According to HSEsol, double perovskite strontium aluminum tantalate in Fm$\bar{3}$m, No. 225 has a calculated bandgap energy of 5.25 eV. According to HSE06, Gd2Zr2O7 in Fd-3m has a calculated bandgap energy of 4.69 eV. At the HSE06 level, Y$_7$Ru$_2$Te$_2$ in Imm2, No. 44 shows a calculated bandgap energy of 0.00 eV. At the HSE06 level, Ge$_4$Se$_9$ in Pca2$_1$, No. 29 shows a calculated bandgap energy of 2.32 eV. At the HSE06 level, K$_2$VTe$_3$O$_{12}$ in R$\bar{3}$m, No. 166 shows a calculated bandgap energy of 2.42 eV. According to HSE06, rhombohedral bismuth(III) selenide has a calculated bandgap energy of 0.82 eV. In the lab, Bi2Se3 (R-3m) shows a band gap of 0.27 eV (tetradymite, 298 K). According to r²SCAN, beta-sodium metaaluminate has a calculated bandgap energy of 4.63 eV. According to HSE06, BaMgCoN$_2$ in C2/m, No. 12 has a calculated bandgap energy of 1.50 eV. At the DD-r2SCANH with spin-orbit coupling level, BaAg2SiS4 in I222 shows a calculated bandgap energy of 2.46 eV. In experiments on BaAg2SiS4 (tetragonal, I-42m), the band gap is 2.2 eV. At the HSE06 level, Y$_3$Si$_5$ON$_9$ in Pbcm, No. 57 shows a calculated bandgap energy of 3.82 eV. Measurements on it find a band gap of 4.0 eV (powder). At the r²SCAN level, AgTa$_2$Te$_4$ in Pm, No. 6 shows a calculated bandgap energy of 0.00 eV. At the HSE06 level, ZnH$_3$CPO$_4$ in R$\bar{3}$, No. 148 shows a calculated bandgap energy of 6.71 eV. At the HSE06+D3 level, 1T-PtSe2 in P-3m1 shows a calculated bandgap energy of 0.00 eV. As measured, PtSe2 (1T, P-3m1) has a band gap of 0.62 eV (film, bilayer, scanning tunneling spectroscopy). According to HSE06, NaCd$_2$InS$_4$ in Pmn2$_1$, No. 31 has a calculated bandgap energy of 2.62 eV. According to HSE06+D3, GaAl$_2$P$_3$ in Cc, No. 9 has a calculated bandgap energy of 2.22 eV. At the r²SCAN level, V4GaC3 in P63/mmc shows a calculated bandgap energy of 0.00 eV.